In experiments on YAl3(BO3)4 (R32), the Debye temperature is 820 K (calorimetric, approximate, from specific heat at 1.5-25 K). Within BLYP, YAB (YAB) is found to have a longitudinal speed of sound of 9.02 km/s, a transverse speed of sound of 4.85 km/s and a Debye temperature of 755 K.

Experimentally, ScAu (Pm-3m) has a volume of 19.14 Å³/atom (diffraction). cubic ScAu [Pm-3m] was studied in HSE06+D3, where its volume equals 18.5 Å³ per atom.

In the lab, SiSe2 (Ibam) shows a = 5.998, b = 9.669, c = 5.851 Å (diffraction, on the paper's own axes). orthorhombic silicon diselenide was studied in revPBE (remark: it relaxed far from the starting structure), where its lattice constant a equals 8.150 Å, its lattice constant b equals 14.186 Å and its lattice constant c equals 5.969 Å.

Measurements on MnO (Fm-3m) find a zone-centre TO phonon of 262 cm⁻¹ (main resonance of two-oscillator fit, IR reflectivity oscillator fit). Within revPBE, rock-salt manganese(II) oxide is found to have a TO phonon at Γ of 161 cm⁻¹.